| crystal | space group | case | experiment | theory | remark | cell volume per atom [Å³ per atom] |
|---|---|---|---|---|---|---|
| Sr3Sc2Cu2O5Te2 | I4/mmm | - | - | hybrid DFT (HSE06) | - | 17.4 |
| GeS | P3m1 | -1% biaxial strain in the (0001) plane | unstrained GeS (Pnma): volume 20.48 Å³/atom (diffraction) | DFT (LDA) | doubtful: it relaxed to a cell whose proportions differ from the given one's by over 8% | 20.4 |